Relaxed structures from a DFT study of interstitial Cr in Y3Al5O12 (Ia-3d)

They can include metastable forms and reference structures, such as a clean host or a free molecule. Learned potentials proposed many of the starting structures, and made any amorphous part.

A periodic cell (Al40CrO96Y24, charge +1, atomic moments summing to 4 μB), relaxed in r2SCAN:
161
Lattice="0 0 -12.0104 0 12.0104 0 12.0104 0 0" pbc="T T T"
Al 5.992 0.018 -12.002
Y 3.046 1.509 -12.007
Al 9.021 1.489 -11.985
Y 8.997 4.491 -12.002
O 5.381 1.8 -11.65
O 6.61 4.22 -11.661
O 0.629 7.735 -11.72
O 7.772 0.383 -11.429
O 4.225 5.616 -11.425
O 10.237 6.361 -11.416
O 11.429 10.227 -11.377
O 1.826 11.64 -11.427
O 9.613 2.621 -10.761
O 2.391 3.362 -10.792
O 8.355 8.572 -10.835
O 3.664 9.351 -10.816
Al 5.972 3.029 -10.525
Y 11.988 2.986 -10.505
Al 0.108 8.809 -10.487
Y 6.001 8.989 -10.507
O 11.708 0.614 -10.337
O 0.365 5.39 -10.225
O 6.366 6.594 -10.232
O 5.66 11.405 -10.229
Al 10.886 11.127 -9.888
O 9.236 10.686 -9.799
O 3.417 1.22 -9.611
O 8.637 4.805 -9.619
O 2.663 7.162 -9.636
O 7.175 2.462 -9.4
O 4.768 3.628 -9.379
O 10.808 8.369 -9.395
O 1.338 9.437 -9.449
Y 1.585 0.012 -9.027
Y 7.57 0.02 -8.995
Al 3.011 3.004 -9.008
Al 8.933 3.062 -8.971
Al 1.516 5.971 -9.015
Y 4.507 5.982 -9.014
Al 7.492 6.005 -9.008
Y 10.506 5.983 -8.999
Al 3.051 8.963 -9.021
Al 8.956 8.95 -9.027
Al 4.549 12.006 -9.008
O 1.223 2.389 -8.639
O 10.792 3.609 -8.604
O 4.799 8.382 -8.635
O 7.214 9.59 -8.637
O 2.627 4.766 -8.381
O 8.637 7.207 -8.404
O 3.393 10.795 -8.409
O 11.73 10.964 -8.328
O 9.085 1.404 -8.212
Cr 10.773 0.586 -7.921
O 5.665 0.599 -7.788
O 6.363 5.421 -7.789
O 0.385 6.585 -7.799
Y 5.997 3.009 -7.515
Al 0.048 3.06 -7.499
Y 0.071 8.917 -7.519
Al 6.005 9.001 -7.503
O 9.611 9.386 -7.256
O 3.599 2.619 -7.214
O 8.316 3.495 -7.164
O 2.424 8.625 -7.215
O 1.747 0.352 -6.581
O 10.233 5.656 -6.595
O 4.219 6.371 -6.603
O 7.778 11.623 -6.559
O 0.625 4.245 -6.353
O 6.617 7.802 -6.366
O 5.382 10.213 -6.377
O 11.466 1.815 -6.342
Al 2.992 1.498 -5.996
Y 3.013 4.505 -5.994
Al 9.003 4.555 -5.965
Al 0.007 6.015 -5.993
Al 6.006 6.016 -6.001
Al 3.017 7.499 -5.991
Y 9.008 7.531 -6.014
Y 3.027 10.49 -6.017
Al 9.042 10.527 -6.026
Al 5.992 11.993 -6.011
Y 8.844 1.567 -5.923
Al 0.098 0.022 -5.747
O 6.571 1.785 -5.619
O 5.398 4.23 -5.634
O 11.417 7.797 -5.63
O 0.581 10.243 -5.646
O 4.201 0.355 -5.409
O 7.793 5.684 -5.363
O 1.789 6.385 -5.386
O 10.265 11.679 -5.409
O 2.382 2.622 -4.782
O 9.613 3.398 -4.767
O 3.601 8.645 -4.782
O 8.441 9.393 -4.798
Al 5.983 3.019 -4.499
Y 11.993 3.06 -4.484
Y 6.012 9.011 -4.508
Al 12.001 9.017 -4.503
O 11.638 5.4 -4.217
O 5.627 6.628 -4.214
O 6.355 11.4 -4.217
O 0.383 0.632 -4.092
O 8.627 1.217 -3.582
O 3.371 4.786 -3.611
O 9.39 7.233 -3.604
O 2.62 10.792 -3.597
O 4.778 2.395 -3.374
O 7.219 3.6 -3.374
O 1.198 8.415 -3.359
O 10.804 9.64 -3.365
Al 7.481 0.003 -3.009
Y 10.479 0.018 -2.952
Al 3.002 3.001 -3.001
Al 9.005 3.017 -2.977
Y 1.503 6.003 -3.005
Al 4.502 6.003 -3.007
Y 7.502 6.013 -3.005
Al 10.504 6.006 -3.005
Al 3.002 9.006 -2.999
Al 9.02 9.006 -3.027
Y 4.504 12.009 -3.003
Al 1.527 11.992 -2.925
O 10.787 2.396 -2.619
O 1.212 3.623 -2.646
O 7.233 8.417 -2.633
O 4.782 9.607 -2.637
O 2.646 1.21 -2.367
O 9.377 4.793 -2.393
O 3.364 7.217 -2.402
O 8.62 10.796 -2.417
O 6.365 0.609 -1.79
O 5.637 5.393 -1.802
O 11.641 6.599 -1.798
O 0.367 11.357 -1.744
Al 0.003 3.026 -1.515
Y 6.005 3.004 -1.508
Y 0.01 8.99 -1.513
Al 5.989 8.988 -1.514
O 8.424 2.622 -1.201
O 3.609 3.369 -1.222
O 9.649 8.648 -1.215
O 2.394 9.374 -1.208
O 10.229 0.309 -0.572
O 1.787 5.607 -0.62
O 7.802 6.359 -0.629
O 4.233 11.636 -0.611
O 0.64 1.81 -0.423
O 11.397 4.201 -0.364
O 5.405 7.773 -0.384
O 6.582 10.218 -0.388
Al 0.095 0.084 -0.079
Y 8.822 10.466 -0.101
Al 3.001 4.489 -0.002
Al 0.001 5.963 -0.024
Al 6.01 5.995 -0.013
Y 3.034 7.478 -0.018
Al 9.023 7.479 -0.025
Al 3.04 10.492 0.001

A periodic cell (Al40CrO96Y24, charge +3, atomic moments summing to 2.7 μB), relaxed in r2SCAN with forces of up to 0.11 eV/Å left:
161
Lattice="0 0 -12.0104 0 12.0104 0 12.0104 0 0" pbc="T T T"
Al 9.018 1.497 -11.995
Al 3.009 4.498 -12.008
O 0.643 7.753 -11.691
O 5.369 1.802 -11.646
O 6.627 4.217 -11.641
O 7.764 0.398 -11.431
O 4.223 5.622 -11.4
O 10.245 6.404 -11.368
O 11.459 10.289 -11.381
O 1.784 11.66 -11.408
O 9.619 2.636 -10.773
O 2.388 3.36 -10.781
O 8.362 8.608 -10.818
O 3.6 9.37 -10.802
Y 0.053 3.095 -10.59
Al 5.987 3.012 -10.521
Al 0.185 8.89 -10.515
Y 5.987 9.001 -10.513
O 11.568 0.542 -10.201
O 0.34 5.378 -10.208
O 6.37 6.599 -10.224
O 5.664 11.403 -10.232
O 9.212 10.745 -9.734
Al 10.905 10.909 -9.685
O 3.415 1.209 -9.608
O 8.667 4.786 -9.58
O 2.611 7.216 -9.618
O 7.192 2.407 -9.386
O 4.782 3.618 -9.373
O 10.845 8.745 -9.389
O 1.276 9.626 -9.362
Al 4.573 0.001 -9.005
Y 7.544 0.004 -9.01
Al 3.045 2.991 -9.017
Al 8.902 3.022 -9.014
Al 1.499 6 -9.012
Y 4.505 5.991 -9.01
Al 7.501 6.008 -9.012
Y 10.486 5.985 -9.002
Al 3.053 8.983 -8.999
Al 8.902 8.996 -9.014
Y 1.673 11.949 -9.047
O 1.15 2.272 -8.65
O 10.844 3.38 -8.617
O 4.785 8.37 -8.637
O 7.183 9.592 -8.629
O 8.684 7.22 -8.454
Cr 11.091 1.244 -8.427
O 2.564 4.741 -8.402
O 3.441 10.785 -8.403
O 9.278 1.267 -8.32
O 11.583 11.401 -8.019
O 5.661 0.62 -7.783
O 6.379 5.406 -7.795
O 0.341 6.634 -7.821
Y 5.992 3.001 -7.498
Al 0.181 3.168 -7.471
Y 0.053 8.939 -7.458
Al 5.983 8.992 -7.494
O 3.559 2.627 -7.226
O 8.374 3.395 -7.209
O 2.404 8.636 -7.22
O 9.602 9.374 -7.25
O 1.753 0.335 -6.625
O 10.248 5.608 -6.641
O 4.219 6.368 -6.619
O 7.774 11.629 -6.601
O 11.445 1.774 -6.545
O 6.625 7.788 -6.374
O 5.377 10.21 -6.371
O 0.66 4.284 -6.3
Al 2.977 1.487 -6.006
Y 3.045 4.514 -5.957
Al 9.014 4.505 -5.997
Al 0 6.035 -5.962
Al 6.016 6.007 -6.006
Al 3.019 7.505 -6
Y 8.999 7.515 -5.995
Y 3.035 10.495 -5.988
Al 9.017 10.516 -6.036
Al 5.991 11.996 -6.008
Y 8.885 1.508 -5.947
Al 0.03 11.976 -5.922
O 0.566 10.216 -5.662
O 6.594 1.784 -5.624
O 5.397 4.217 -5.638
O 11.399 7.79 -5.624
O 10.243 11.678 -5.466
O 4.2 0.366 -5.413
O 7.809 5.642 -5.394
O 1.786 6.401 -5.395
O 2.366 2.616 -4.792
O 9.642 3.355 -4.8
O 3.603 8.638 -4.784
O 8.425 9.389 -4.801
Al 5.99 3.005 -4.497
Y 12.001 3.014 -4.472
Y 6.009 9.009 -4.501
Al 11.993 9.011 -4.493
O 0.352 0.615 -4.212
O 11.63 5.404 -4.211
O 5.633 6.607 -4.221
O 6.352 11.403 -4.223
O 8.626 1.21 -3.607
O 3.363 4.786 -3.609
O 9.38 7.233 -3.607
O 2.606 10.793 -3.619
O 4.772 2.399 -3.373
O 7.224 3.599 -3.379
O 1.191 8.41 -3.36
O 10.793 9.641 -3.371
Y 4.491 0 -3.007
Al 7.476 0.004 -3.011
Y 10.473 0 -2.993
Al 2.995 2.996 -3.003
Al 9.001 3.005 -2.996
Y 1.501 6.006 -3.002
Al 4.503 6.001 -3.003
Y 7.501 6.005 -3.006
Al 10.498 6.011 -3
Al 2.998 9.009 -3.004
Al 9.003 9.01 -3.019
Al 1.492 12.006 -2.993
O 10.79 2.379 -2.637
O 1.195 3.61 -2.65
O 7.226 8.411 -2.628
O 4.773 9.611 -2.635
O 2.608 1.214 -2.384
O 9.379 4.786 -2.402
O 3.362 7.217 -2.398
O 8.613 10.798 -2.414
O 6.355 0.614 -1.793
O 5.635 5.396 -1.787
O 11.632 6.621 -1.789
O 0.353 11.389 -1.77
Y 6.007 3.004 -1.507
Al 11.994 3.012 -1.524
Al 5.986 8.997 -1.512
Y 12.009 9.007 -1.526
O 8.425 2.629 -1.211
O 3.593 3.37 -1.218
O 9.65 8.665 -1.204
O 2.373 9.382 -1.214
O 10.22 0.324 -0.583
O 1.781 5.614 -0.598
O 7.811 6.368 -0.617
O 4.21 11.645 -0.607
O 0.578 1.809 -0.365
O 11.394 4.233 -0.395
O 5.398 7.782 -0.374
O 6.579 10.227 -0.385
Al 0.021 0.053 -0.059
Y 8.836 10.499 -0.086
Al 5.988 0.022 -0.003
Y 3.034 1.505 -0.025
Y 8.996 4.502 -0.021
Al 6.016 5.998 -0.004
Al 12.005 5.998 -0.036
Y 3.048 7.488 -0.038
Al 9.018 7.506 -0.011
Al 3.007 10.508 -0.011

A periodic cell (Al20CrO48Y12, charge +5, net moment 1 μB), relaxed in HSE06:
81
Lattice="6.0052 6.0052 -6.0052 6.0052 6.0052 6.0052 6.0052 -6.0052 -6.0052" pbc="T T T"
O 11.67 0.689 -10.249
O 9.355 -1.123 -9.197
Al 10.487 0.242 -9.132
O 13.212 2.451 -8.669
O 9.316 1.299 -8.366
O 11.389 -0.521 -7.755
Al 11.996 3.045 -7.507
Al 9.687 -1.122 -7.281
O 8.378 3.472 -7.208
O 7.923 -0.508 -6.6
O 6.626 -4.163 -6.354
O 11.38 1.807 -6.364
O 12.597 4.239 -6.362
Y 9.057 1.715 -6.096
Y 15.021 4.488 -6.003
Al 8.973 4.58 -5.962
Al 6.049 6.018 -5.99
Al 11.946 5.994 -5.964
O 6.615 1.75 -5.666
O 10.046 -0.483 -5.592
O 13.82 6.346 -5.38
O 7.787 5.697 -5.327
Cr 8.396 -0.903 -4.973
O 14.405 2.683 -4.766
O 9.554 3.389 -4.753
O 8.436 -2.495 -4.744
Y 5.845 -3.043 -4.524
Al 6.015 2.988 -4.506
Y 12.005 3.039 -4.485
O 6.618 -0.68 -4.293
O 12.283 0.581 -4.196
O 11.581 5.402 -4.212
O 8.628 0.667 -3.962
O 9.343 7.29 -3.6
O 4.795 2.354 -3.406
O 7.243 3.57 -3.35
O 13.188 8.471 -3.376
Y 13.42 6.132 -3.146
Y 4.42 0.02 -2.973
Y 7.495 6.084 -3.001
Al 10.486 6.076 -3.008
Al 9.055 3.242 -2.941
Al 7.461 -0.068 -2.789
Y 10.564 0.065 -2.801
Al 9.054 8.956 -2.817
O 4.771 -2.344 -2.645
O 10.732 2.434 -2.625
O 13.217 3.604 -2.637
O 2.6 1.166 -2.413
O 8.65 -1.239 -2.289
O 9.346 4.912 -2.342
O 6.305 0.604 -1.758
O 11.663 6.636 -1.813
Y 6.054 2.871 -1.511
Al 12.008 3.043 -1.494
Y 12.022 9.063 -1.485
O 8.42 2.583 -1.272
O 3.696 3.19 -1.268
O 9.647 8.611 -1.137
O 4.177 -0.323 -0.593
O 10.233 0.372 -0.569
O 7.767 6.412 -0.602
O 11.389 4.267 -0.355
Al 11.826 6.08 -0.077
Y 3.019 1.525 0
Al 9.001 1.5 -0.002
Y 8.944 4.506 0.021
Al 6.079 6.074 0.03
Al 8.988 7.511 0.062
O 6.538 4.253 0.303
O 5.415 1.781 0.411
O 11.396 10.249 0.42
O 10.185 6.352 0.658
O 9.581 2.629 1.222
Al 5.946 3.066 1.498
O 8.601 4.808 2.348
O 4.743 3.666 2.667
Al 8.944 3.091 2.998
Al 7.466 5.985 2.99
Al 8.97 8.888 2.996
O 6.389 5.409 4.258

A periodic cell (Al20CrO48Y12, charge +4, net moment 2 μB), relaxed in HSE06 with forces of up to 0.27 eV/Å left:
81
Lattice="6.0052 6.0052 -6.0052 6.0052 6.0052 6.0052 6.0052 -6.0052 -6.0052" pbc="T T T"
O 11.597 0.786 -10.108
Al 10.836 -0.735 -9.613
O 13.126 2.205 -8.606
O 9.49 1.311 -8.412
Cr 11.212 1.489 -8.223
Al 12.611 3.706 -7.829
O 8.403 3.359 -7.226
O 7.791 -0.352 -6.609
O 11.423 1.68 -6.501
O 6.587 -4.21 -6.412
O 12.653 4.272 -6.236
Al 9.014 -1.504 -6.028
Al 9.026 4.495 -6.014
Y 8.925 1.493 -5.931
Y 14.936 4.499 -5.933
Al 11.989 6.037 -5.922
O 6.603 1.826 -5.645
O 10.226 -0.366 -5.407
O 7.782 5.643 -5.404
O 13.801 6.417 -5.366
O 5.378 4.411 -5.191
O 8.404 -2.652 -4.785
O 14.37 2.578 -4.797
O 9.608 3.338 -4.795
Y 6.034 -2.93 -4.663
Y 12.001 2.992 -4.533
Al 6.067 2.933 -4.435
O 6.305 -0.597 -4.241
O 12.351 0.565 -4.192
O 11.675 5.398 -4.181
O 15.241 4.723 -3.651
O 8.642 1.161 -3.605
O 9.415 7.198 -3.591
O 4.793 2.427 -3.337
O 7.243 3.586 -3.307
O 13.193 8.43 -3.347
Al 7.433 0.054 -3.064
Al 9.076 8.93 -3.051
Y 10.513 0 -3.02
Y 4.448 0.107 -3.048
Al 9.05 2.98 -2.972
Al 14.924 2.959 -2.984
Y 7.667 5.921 -3.031
Al 10.565 5.995 -2.977
Y 13.539 6.002 -2.995
O 10.791 2.33 -2.667
O 13.184 3.597 -2.67
O 4.978 -2.556 -2.579
O 8.188 -1.422 -2.373
O 2.596 1.209 -2.376
O 9.438 4.766 -2.391
O 5.577 5.533 -1.978
O 6.334 0.569 -1.794
O 11.67 6.661 -1.787
Al 11.98 2.998 -1.561
Y 6.047 2.886 -1.45
Y 12.02 8.991 -1.511
O 8.433 2.608 -1.206
O 3.606 3.363 -1.228
O 9.593 8.694 -1.208
O 4.227 -0.374 -0.608
O 10.215 0.3 -0.586
O 7.771 6.318 -0.615
O 11.395 4.226 -0.431
Al 12.058 0.06 -0.081
Y 3.023 1.494 -0.024
Al 9.034 1.501 0.029
Y 9.03 4.497 -0.024
Al 11.977 6.012 -0.045
Al 8.976 7.493 -0.029
Al 6.033 5.921 0.08
O 6.581 4.183 0.338
O 5.374 1.782 0.401
O 10.212 6.387 0.574
O 9.618 2.675 1.237
Al 5.97 3.008 1.512
O 8.668 4.811 2.423
O 4.759 3.652 2.654
Al 8.92 3.074 2.973
Al 7.493 5.987 3.031
O 6.351 5.342 4.24

A periodic cell (Al20CrO48Y12, charge +3, net moment 3 μB), relaxed in HSE06 with forces of up to 0.17 eV/Å left:
81
Lattice="6.0052 6.0052 -6.0052 6.0052 6.0052 6.0052 6.0052 -6.0052 -6.0052" pbc="T T T"
O 11.575 0.538 -10.194
O 13.154 2.281 -8.648
Cr 11.09 1.249 -8.438
O 9.281 1.284 -8.319
Al 12.173 3.177 -7.481
O 8.359 3.412 -7.204
O 7.783 -0.382 -6.586
O 11.437 1.781 -6.557
O 6.61 -4.183 -6.365
O 12.65 4.297 -6.316
Al 9.034 -1.487 -6.03
Y 8.95 1.503 -5.982
Al 9.024 4.517 -6.005
Y 14.918 4.523 -6.047
O 6.642 1.764 -5.676
O 10.257 -0.331 -5.457
O 5.449 4.295 -5.385
O 7.816 5.679 -5.4
O 13.786 6.437 -5.43
O 8.429 -2.624 -4.786
O 14.352 2.608 -4.821
O 9.645 3.359 -4.809
Y 6.091 -2.887 -4.587
Al 6.186 2.906 -4.506
Y 12 3.022 -4.475
O 6.333 -0.615 -4.201
O 12.369 0.614 -4.215
O 11.677 5.418 -4.217
O 15.223 4.752 -3.727
Al 4.907 4.906 -3.655
O 8.622 1.214 -3.615
O 9.429 7.238 -3.6
O 4.845 2.787 -3.374
O 7.294 3.633 -3.364
O 13.181 8.436 -3.365
Y 4.475 -0.027 -2.997
Al 7.489 0.013 -3.014
Y 10.489 0.001 -3.002
Al 9.068 2.995 -2.99
Al 14.914 3.001 -3.012
Y 7.689 5.958 -3.046
Al 10.58 6.028 -2.997
Y 13.563 6.025 -3.003
O 4.835 -2.618 -2.627
O 10.803 2.361 -2.643
O 13.181 3.598 -2.644
O 8.565 -1.246 -2.407
O 2.678 1.222 -2.44
O 9.457 4.794 -2.403
O 5.592 5.423 -2.001
O 6.331 0.651 -1.831
O 11.675 6.651 -1.782
Y 6.087 2.939 -1.458
Al 11.984 3.009 -1.512
Y 12.009 9.018 -1.519
O 8.445 2.646 -1.212
O 3.586 3.375 -1.24
O 9.612 8.67 -1.211
O 4.241 -0.379 -0.636
O 10.232 0.333 -0.597
O 7.791 6.341 -0.628
O 11.389 4.234 -0.389
Al 12.049 0.067 -0.057
Al 6.001 0.06 0.04
Y 3.04 1.525 -0.019
Al 9.047 1.511 0.017
Y 9.044 4.504 -0.003
Al 12.003 6.002 -0.036
Al 9.002 7.505 -0.012
Al 6.054 5.974 0.069
O 6.602 4.216 0.338
O 5.376 1.813 0.371
O 10.232 6.408 0.633
O 9.624 2.656 1.237
Al 5.98 3.028 1.499
O 8.65 4.798 2.419
O 4.795 3.658 2.642
Al 3.058 3.007 2.981
Al 8.905 3.036 2.995
Al 7.505 6.021 3.005
O 6.37 5.41 4.227

A periodic cell (Al20CrO48Y12, charge +2, net moment 4 μB), relaxed in HSE06 with forces of up to 0.11 eV/Å left:
81
Lattice="6.0052 6.0052 -6.0052 6.0052 6.0052 6.0052 6.0052 -6.0052 -6.0052" pbc="T T T"
O 11.589 0.434 -10.184
O 13.226 2.409 -8.672
Cr 10.942 0.925 -8.348
O 9.127 1.423 -8.293
Al 12.079 3.114 -7.526
O 8.317 3.495 -7.176
O 7.796 -0.389 -6.615
O 11.42 1.738 -6.541
O 12.618 4.254 -6.351
O 6.59 -4.186 -6.337
Y 14.891 4.519 -6.062
Al 6.041 -5.95 -6.033
Al 9.037 -1.484 -6.043
Y 8.949 1.527 -6.01
Al 9.027 4.547 -5.979
O 6.66 1.731 -5.721
O 10.272 -0.337 -5.484
O 5.472 4.23 -5.425
O 7.821 5.703 -5.378
O 13.78 6.43 -5.434
O 8.432 -2.603 -4.802
O 14.367 2.618 -4.812
O 9.677 3.366 -4.82
Y 6.04 -2.911 -4.529
Al 6.22 2.845 -4.534
Y 12.005 3.026 -4.488
O 6.357 -0.599 -4.224
O 12.37 0.632 -4.198
O 11.678 5.417 -4.225
Al 4.96 4.776 -3.686
O 15.255 4.762 -3.703
O 8.636 1.213 -3.628
O 9.436 7.255 -3.603
O 4.869 2.772 -3.399
O 7.338 3.576 -3.426
O 13.151 8.486 -3.378
Al 9.027 -2.974 -3.022
Y 4.491 -0.067 -2.978
Al 7.498 0.013 -3.022
Y 10.488 0.014 -2.986
Al 9.076 3 -3.004
Al 14.913 3.003 -3.001
Y 7.656 6.005 -3.041
Al 10.571 6.029 -3.011
Y 13.566 6.061 -3.008
O 4.799 -2.365 -2.622
O 10.805 2.372 -2.635
O 13.18 3.59 -2.642
O 8.603 -1.201 -2.394
O 2.682 1.226 -2.429
O 9.439 4.804 -2.411
O 5.748 5.175 -2.017
O 6.345 0.641 -1.832
O 11.671 6.636 -1.795
Y 6.124 2.949 -1.464
Al 11.99 3.006 -1.496
Y 12.001 9.029 -1.53
O 3.586 3.375 -1.251
O 8.458 2.645 -1.207
O 9.624 8.679 -1.205
O 4.234 -0.34 -0.602
O 10.229 0.327 -0.573
O 7.796 6.366 -0.614
O 11.387 4.228 -0.377
Al 5.993 0.05 0.026
Y 3.039 1.544 -0.007
Al 9.049 1.512 0.032
Y 9.044 4.514 -0.002
Al 12.016 5.982 -0.047
Al 9.019 7.516 -0.006
Al 6.083 5.974 0.107
O 5.383 1.827 0.363
O 6.625 4.226 0.361
O 10.242 6.408 0.626
O 9.632 2.663 1.244
Al 5.954 3.05 1.495
O 8.62 4.826 2.39
O 4.771 3.683 2.638
Al 8.901 3.091 3.015
Al 7.503 6.035 3.022
O 6.361 5.434 4.237

A periodic cell (Al20CrO48Y12, charge +1, net moment 5 μB), relaxed in HSE06:
81
Lattice="6.0052 6.0052 -6.0052 6.0052 6.0052 6.0052 6.0052 -6.0052 -6.0052" pbc="T T T"
O 11.704 0.655 -10.333
Al 10.899 -0.852 -9.895
O 13.248 2.431 -8.654
O 9.062 1.43 -8.227
Cr 10.771 0.631 -7.951
Al 12.049 3.068 -7.518
O 8.314 3.517 -7.157
O 7.791 -0.384 -6.581
O 6.659 -4.155 -6.417
O 11.491 1.825 -6.356
O 12.615 4.265 -6.378
Al 6.11 -5.882 -6.081
Y 14.854 4.491 -6.1
Al 9.053 -1.468 -6.04
Al 9.045 4.564 -5.972
Y 8.885 1.566 -5.949
O 6.602 1.756 -5.715
O 10.286 -0.315 -5.452
O 5.435 4.261 -5.375
O 7.846 5.719 -5.388
O 13.79 6.421 -5.417
O 8.449 -2.598 -4.809
O 14.352 2.588 -4.833
O 9.679 3.396 -4.801
Y 5.993 -2.988 -4.512
Al 6.098 2.841 -4.487
Y 12.001 3.074 -4.486
O 6.356 -0.594 -4.225
O 11.672 5.428 -4.231
O 12.393 0.636 -4.103
O 15.257 4.71 -3.798
O 8.676 1.175 -3.618
O 9.44 7.265 -3.608
O 7.352 3.427 -3.455
O 4.802 2.383 -3.397
O 13.161 8.514 -3.394
Al 9.035 -2.971 -3.037
Y 4.508 0 -3.002
Al 7.505 -0.005 -3.027
Y 10.495 0.019 -2.959
Al 9.066 2.997 -3
Al 14.972 2.971 -3.029
Al 10.556 6.028 -3.015
Y 13.585 6.045 -2.999
Y 7.597 6.059 -3.037
O 13.224 3.627 -2.654
O 4.788 -2.379 -2.614
O 10.812 2.403 -2.627
O 8.625 -1.209 -2.401
O 2.657 1.222 -2.378
O 9.399 4.823 -2.414
O 5.747 4.993 -2.343
O 6.387 0.61 -1.81
O 11.682 6.617 -1.808
Y 6.091 2.945 -1.533
Al 12.025 3.046 -1.519
Y 12.024 9.019 -1.537
O 3.616 3.404 -1.265
O 8.46 2.638 -1.204
O 9.647 8.667 -1.213
O 4.247 -0.325 -0.606
O 10.236 0.327 -0.568
O 7.768 6.367 -0.612
O 11.388 4.214 -0.371
Al 6.007 0.055 0.01
Al 9.042 1.507 0.029
Y 3.058 1.564 -0.018
Y 9.032 4.501 -0.012
Al 12.007 5.974 -0.039
Al 9.018 7.505 -0.025
Al 6.122 6.05 0.243
O 5.4 1.836 0.349
O 6.595 4.266 0.324
O 10.222 6.369 0.571
O 9.611 2.659 1.243
Al 5.966 3.069 1.47
O 8.635 4.83 2.398
O 4.786 3.688 2.63
Al 8.938 3.084 3.034
Al 7.529 6.012 3.078
O 6.367 5.399 4.261

A periodic cell (Al20CrO48Y12, net moment 2 μB), relaxed in HSE06 with forces of up to 0.11 eV/Å left:
81
Lattice="6.0052 6.0052 -6.0052 6.0052 6.0052 6.0052 6.0052 -6.0052 -6.0052" pbc="T T T"
O 11.61 0.581 -10.262
Al 10.501 0.02 -9.013
O 13.22 2.53 -8.689
O 9.368 1.234 -8.416
Al 11.998 3.021 -7.521
O 8.395 3.38 -7.219
O 7.8 -0.349 -6.626
O 6.566 -4.196 -6.377
O 11.402 1.803 -6.384
O 12.626 4.216 -6.383
Al 9.012 -1.484 -6.02
Y 9.002 1.516 -6.016
Al 9.024 4.518 -6.024
Y 15.008 4.51 -6.011
Al 11.962 0.005 -5.945
O 6.607 1.791 -5.664
O 7.802 5.684 -5.53
O 10.196 -0.344 -5.367
O 13.805 6.372 -5.405
O 8.448 -2.63 -4.81
O 14.415 2.662 -4.794
O 9.62 3.382 -4.805
Y 5.903 -2.83 -4.537
Al 5.996 2.985 -4.523
Y 12.02 3.014 -4.517
O 6.377 -0.562 -4.234
O 12.363 0.631 -4.207
O 11.652 5.412 -4.236
Cr 7.51 7.165 -4.163
O 8.659 1.205 -3.633
O 15.377 4.82 -3.634
O 9.413 7.258 -3.584
O 4.792 2.409 -3.376
O 7.246 3.5 -3.402
O 13.22 8.407 -3.37
Al 9.044 -2.932 -2.995
Y 4.502 0.026 -3.032
Al 7.516 0.016 -3.013
Y 10.511 0.009 -3.011
Al 9.059 2.943 -3.007
Al 15.021 3.04 -3.029
Al 10.521 6.009 -3.021
Y 13.513 6.016 -3.015
O 10.824 2.365 -2.658
O 13.222 3.623 -2.652
O 4.764 -2.368 -2.627
Y 7.505 5.55 -2.547
O 8.654 -1.182 -2.397
O 2.635 1.232 -2.438
O 9.514 4.716 -2.377
O 6.378 0.602 -1.803
O 11.65 6.637 -1.817
O 5.499 5.382 -1.712
Y 6.053 2.988 -1.482
Al 12.009 3.017 -1.519
Y 12.018 9.015 -1.507
O 3.603 3.413 -1.253
O 8.442 2.584 -1.223
O 9.603 8.656 -1.208
O 4.246 -0.376 -0.636
O 10.214 0.349 -0.624
O 7.77 6.404 -0.499
O 11.413 4.256 -0.41
Y 3.104 1.535 -0.17
Al 11.977 -0.008 -0.07
Al 6.022 -0.005 -0.013
Al 9.025 1.486 0.006
Y 8.965 4.487 0.019
Al 12.006 6.032 -0.038
Al 9.02 7.526 0.018
O 5.418 1.787 0.362
O 6.575 4.227 0.419
O 11.417 10.216 0.352
O 10.226 6.381 0.593
O 9.597 2.639 1.215
Al 5.991 2.996 1.515
O 8.636 4.804 2.401
O 4.802 3.626 2.653
Al 8.992 3.016 3.008
Al 7.501 6.017 2.987
O 6.363 5.4 4.185

A periodic cell (Al20CrO48Y12, charge +6), relaxed in HSE06 with forces of up to 0.28 eV/Å left:
81
Lattice="6.0052 6.0052 -6.0052 6.0052 6.0052 6.0052 6.0052 -6.0052 -6.0052" pbc="T T T"
O 11.674 0.751 -10.349
Al 10.801 -0.633 -9.817
O 9.632 1.386 -8.456
O 12.738 2.077 -8.517
O 11.499 -0.243 -8.077
Cr 11.277 1.488 -8.031
O 8.405 3.328 -7.212
O 7.845 -0.353 -6.63
O 10.285 5.449 -6.554
O 11.23 1.8 -6.454
O 6.666 -4.164 -6.434
O 12.616 4.285 -6.186
Y 14.873 4.472 -6.084
Al 9.072 -1.501 -6.03
Al 8.953 4.443 -5.955
Y 8.852 1.492 -5.826
O 6.594 1.825 -5.624
Al 12.086 6.077 -5.634
O 10.286 -0.336 -5.427
O 7.817 5.659 -5.412
O 5.362 4.377 -5.279
O 13.823 6.44 -5.34
O 8.44 -2.645 -4.781
O 14.389 2.578 -4.809
O 9.583 3.337 -4.742
Y 6.027 -2.923 -4.635
Al 6.072 2.979 -4.455
Y 12.047 3.002 -4.443
O 6.316 -0.614 -4.335
O 12.357 0.612 -4.134
O 11.678 5.402 -4.047
O 15.252 4.747 -3.664
O 8.566 1.193 -3.581
O 9.365 7.25 -3.548
Y 4.38 0.283 -3.441
O 4.814 2.443 -3.356
O 7.191 3.652 -3.275
O 13.274 8.398 -3.346
Al 7.479 -0.096 -3.124
Y 7.633 5.919 -3.112
Al 9.034 2.986 -2.958
Al 14.955 3.009 -2.979
Y 10.477 0.04 -2.911
Y 13.581 6.008 -2.93
Al 10.533 6.051 -2.896
O 4.806 -2.492 -2.626
O 10.785 2.364 -2.632
O 13.222 3.61 -2.647
O 8.573 -1.297 -2.462
O 2.65 1.231 -2.358
O 9.394 4.8 -2.369
O 6.207 0.226 -1.894
O 11.71 6.704 -1.779
Al 5.519 -1.449 -1.452
Y 6.059 2.773 -1.474
Al 12.002 3.02 -1.543
Y 12.064 9.02 -1.5
O 9.565 8.669 -1.271
O 8.383 2.563 -1.226
O 3.69 3.375 -1.224
O 10.209 0.314 -0.594
O 7.65 6.33 -0.585
O 11.394 4.239 -0.442
Al 12.062 0.123 -0.072
Y 9.018 4.478 -0.094
Al 12.008 5.996 -0.1
Al 8.898 7.514 -0.105
Y 3.01 1.506 -0.032
Al 9.059 1.51 0.029
O 6.598 4.109 0.286
Al 6.102 5.817 0.293
O 5.393 1.731 0.414
O 10.178 6.403 0.414
O 9.628 2.717 1.193
Al 6.058 2.96 1.516
O 8.628 4.874 2.366
O 4.898 3.662 2.625
Al 3.226 3.061 2.921
Al 8.946 3.141 2.926
Al 7.496 6.025 3.095
O 6.368 5.371 4.28
